Computed values

## orthorhombic GaPd2 [Pnma]
r2SCAN results
ΔEf: -0.65 eV atom⁻¹
observed: formation enthalpy = -193 kJ/mol (give or take 0.021, by high-temperature direct synthesis calorimetry)

## trigonal Ag7Pt2 [P-3m1]
r²SCAN+rVV10 results
ΔEf: -0.04 eV atom⁻¹

## monoclinic Ti2AlNaGeO8 [Cm]
r2SCAN results
ΔEf: -2.81 eV atom⁻¹

## hexagonal AlHfB4 [P6/mmm]
r2SCAN results
ΔEf: -0.48 eV atom⁻¹

## monoclinic TiLi2Cl6 [C2/m]
r²SCAN+rVV10 results
ΔEf: -2.00 eV atom⁻¹

## triclinic Sc5AuCu4O10 [P-1]
HSE06 results
ΔEf: -2.49 eV atom⁻¹

## tetragonal LaKF4 [P4/mmm]
r2SCAN results
ΔEf: -3.99 eV atom⁻¹

## hexagonal Nb3TiS6 [P6322]
r2SCAN results
ΔEf: -1.47 eV atom⁻¹